{"formula": "AgNbO3", "sg": "P4/mbm", "xc": "HSE06@PBE", "calculated direct band gap [eV]": 2.795, "lab value": "AgNbO3 (Pbcm): optical gap = 2.8 eV (roughly, at an unstated temperature, by optical absorption, on a polycrystal)"}
{"formula": "SrSnO2", "sg": "P4mm", "xc": "r2SCAN+rVV10", "calculated direct band gap [eV]": 1.656}
{"formula": "AlLuLa₂O₆", "sg": "C2/m, monoclinic", "case": "uniaxial strain ε = -1.6% along [001]", "xc": "DFT (LDA)", "calculated direct band gap [eV]": 3.933}
{"formula": "zinc-blende Si₀.₅Ge₀.₅", "sg": "F-43m, cubic", "case": "ε_biax = +0.8% in the (110) plane", "xc": "GW (G₀W₀@PBE)", "calculated direct band gap [eV]": 2.361}
{"formula": "SnSi4Ge5", "sg": "I-4", "case": "+0.5% uniaxial strain along [001]", "xc": "DFT (r2SCAN)", "calculated direct band gap [eV]": 1.430}
{"formula": "ordered Al₀.₅Ga₀.₅BN₂", "sg": "P-42m, tetragonal", "xc": "DFT-PBEsol", "calculated direct band gap [eV]": 3.239}
{"formula": "wurtzite ZnO", "case": "uniaxial strain ε = -0.5% along [0001]", "xc": "SCAN", "calculated direct band gap [eV]": 1.101, "lab value": "unstrained ZnO (wurtzite, P63mc): band gap = 3.4 eV (300 K)"}
{"formula": "orthorhombic GeS", "sg": "Pnma", "xc": "GW (G₀W₀@PBEsol)", "calculated direct band gap [eV]": 1.750, "lab value": "smallest direct gap = 1.6 eV (single crystal, room-temperature absorption)"}
{"formula": "rock-salt RbCl", "sg": "Fm-3m", "xc": "HSE06@PBE", "calculated direct band gap [eV]": 6.333, "lab value": "band gap = 8.3 eV"}
{"formula": "ordered AlP₀.₂₅As₀.₇₅", "sg": "Cm, monoclinic", "case": "at the lattice parameters of Ga₄PAs₃", "xc": "hybrid DFT (HSE06)", "calculated direct band gap [eV]": 2.498}
{"formula": "InSc₅N₆", "sg": "Cmmm, orthorhombic", "xc": "HSEsol", "calculated direct band gap [eV]": 1.497}
{"formula": "ScPO₄", "sg": "P3₁21, trigonal", "case": "pressurized to 15 GPa", "xc": "DFT (r2SCAN)", "calculated direct band gap [eV]": 4.213}